cubic Rb₂Se, (001)-plane biaxial strain: -2.25% / PET-OMat-S+D3(BJ) (machine-learned potential) / ΔE vs. the undeformed cell 3.673 meV per atom / mean in-plane stress σ_∥ (positive = tensile) -0.633 GPa
LaSBr [P4/nmm] / optB88-vdW / theoretical bandgap 1.06 eV
TiSiC₂ [P4̄m2, #115], (110)-plane biaxial strain: +2% / rSCAN (remark: doubtful) / harmonic mean of the directional hole effective masses 0.779 m_0
zincite (ZnO), (0001)-plane biaxial strain: +1.6% / Tersoff (force field) / volume per atom 12.0 Å^3/atom [experimental value: unstrained ZnO (P63mc): volume = 11.90 Å³/atom (293 K, diffraction)]
cubic perovskite CsCdF3 [Pm-3m] / LDA+SOC / theoretical minimum direct band gap 4.128 eV
InAlN2 [R3m] / DFT (PBEsol) / theoretical minimum direct band gap 0.832 eV [experimental value: Al0.5In0.5N (alloy, wurtzite, P63mc): optical gap = 2.56 eV (film, sputtered on sapphire, degenerate n-type 10^20-10^21 cm-3, Burstein-Moss shifted)]
rock-salt NaF [Fm-3m] / DFT (PBE) / polycrystalline shear modulus in the Voigt-Reuss-Hill approximation 29.35 GPa / VRH Young's modulus 72.28 GPa / second-order elastic constant C11 90.83 GPa / second-order elastic constant C12 21.86 GPa / second-order elastic constant C44 26.35 GPa [experimental value: shear modulus = 30.7 GPa, Young's modulus = 77 GPa (cubic, polycrystal, 293 K), C11 = 97 GPa (NaCl type, single crystal, 300 K), C12 = 22.9 GPa (4.2 K), C44 = 28.22 GPa (NaCl type, single crystal, 300 K, adiabatic)]
3C-SiC [F4̄3m, #216], -1% axial strain in the [001] direction / TPSS (remark: doubtful: the result may have an error that comes from the set-up or the analysis) / electron effective mass 0.29 m_0 [experimental value: unstrained SiC (zincblende, F-43m): electron mass = 0.31 m_e]
rocksalt HfC [Fm3̄m, #225], -1.5% axial strain in the [001] direction / PET-OMAD-S (machine-learned potential) / ΔE vs. the undeformed cell 4.367 meV per atom / uniaxial normal stress (compression negative) -7.847 GPa
alpha-GeTe, (0001)-plane biaxial strain: +1.2% / r2SCAN meta-GGA / lattice parameter along the a axis 4.237 Å / lattice parameter c 10.88 Å / mass per unit volume 5.897 g cm⁻³ / mean distance to the closest neighbouring atom 2.833 Å / shortest Te–neighbor distance in the first coordination shell 2.833 Å / maximum distance from Te to its first-shell neighbors 3.288 Å [experimental value: unstrained GeTe (R3m): a = 4.16, c = 10.677 Å (powder XRD), density = 6.14 g/cm³]
hexagonal Na3P [P63/mmc] / DFT (PBEsol) / lowest q = 0 optical phonon frequency ν_opt (minus sign if imaginary) 85.73 cm⁻¹
CaGeN₂ [R3̄m, #166] / PBE0@PBE / theoretical minimum direct band gap 3.517 eV
CsCl-type RuGa / r2SCAN meta-GGA / resistivity ρ at 300 K 10.6 micro-ohm cm
Ta₃HfC₄ [P4/mmm, #123] / PET-OMAD-S (machine-learned potential) (remark: without LO-TO splitting) / ω_max(Γ) 658 cm⁻¹
Ca₃AsCl₃ [Pm3̄m, #221] / DFT (PBEsol) / mass per unit volume 2.716 g cm⁻³ / mean distance to the closest neighbouring atom 2.846 Å / lattice parameter along the a axis 5.691 Å / average of the 6 shortest interatomic distances from the As site 2.846 Å [experimental value: a = 5.76 Å]
CsK₃Cl₄ [Pm3̄m, #221] / DFT (PBEsol) / electron effective mass 0.44 m_0
diamond cubic Sn / DFT (PBEsol) (remark: without LO-TO splitting) / ω_max(Γ) 183 cm⁻¹ [experimental value: Sn (diamond cubic (alpha-Sn), Fd-3m): highest zone-centre phonon = 198 cm⁻¹ (film, 300 K, Raman spectroscopy)]
Janus SnSSe, (0001)-plane biaxial strain: +2% / DFT-LDA (remark: without LO-TO splitting) / ω_max(Γ) 291 cm⁻¹
calcite-type ScBO₃ [R3̄c, #167], under an applied pressure of 3 GPa / DFT-LDA / electron effective mass 1.36 m_0
B₂PSb [R3m, #160], (0001)-plane biaxial strain: +2% / DFT (PBEsol) (remark: without LO-TO splitting) / ω_max(Γ) 749 cm⁻¹
GeSi3 [Fmm2], +2% uniaxial strain along [100] / DFT (PBEsol) / shear sound speed (polycrystalline) 3.671 km s⁻¹ / Debye temperature from elastic constants 434.1 K
GaBAsSb [R3m, #160], +2.4% biaxial strain parallel to (0001), zero out-of-plane strain / HSE06@PBE / theoretical bandgap 1.16 eV
alpha-rhombohedral B, (101̄0)-plane biaxial strain: -2.4% / PET-OMAD-S (machine-learned potential) / volume per atom 6.9 Å^3/atom [experimental value: unstrained B (R-3m): volume = 7.32 Å³/atom (diffraction)]
L12 Pt₃In [Pm3̄m, #221], (001)-plane biaxial strain: -1% / vdW-DF-C09 / DOS near E_F (about ±0.2 eV) 0.746 states/eV per atom / Fermi-surface average of v_F 3.949 10⁵ m/s / ΔE vs. the undeformed cell 2.660 meV per atom / mean in-plane stress σ_∥ (positive = tensile) -2.790 GPa